Crystal	Symmetry	Case	Functional	Remark	Result	measured
MnAu2	I4/mmm	-	PBEsol	-	mass density 15.54 g cm⁻³; mean nearest-neighbour distance 2.736 angstrom; lattice constant a 3.335 angstrom; unit cell dimension c 8.622 angstrom; average distance from the Mn site to its 10 nearest neighbors 2.774 angstrom	density 15.33 g/cm³ (body-centred tetragonal, powder, Debye-Scherrer X-ray diffraction), a = 3.37 Å
3C-germanium carbide	-	(001) in-plane biaxial strain of +1%	PBEsol	-	mass density 5.839 g cm⁻³; mean nearest-neighbour distance 1.985 angstrom; shortest Ge–neighbor distance in the first coordination shell 1.985 angstrom; d_max from Ge to its first coordination shell 1.985 angstrom; lattice strain Δd/d0 of the (001) planes -0.702 %	-
CuCdF4	P4/mmm, #123	-	LDA	not the ground state	mass density 6.285 g cm⁻³; mean nearest-neighbour distance 2.176 angstrom; lattice constant a 3.593 angstrom; unit cell dimension c 5.157 angstrom; average distance from the Cu site to its 8 nearest neighbors 2.158 angstrom	-
ReSTe	R3m	-	PBE+D3(BJ)	-	mass density 9.533 g cm⁻³; mean nearest-neighbour distance 2.501 angstrom; lattice constant a 3.230 angstrom; unit cell dimension c 20.01 angstrom; average distance from the Re site to its 6 nearest neighbors 2.573 angstrom	-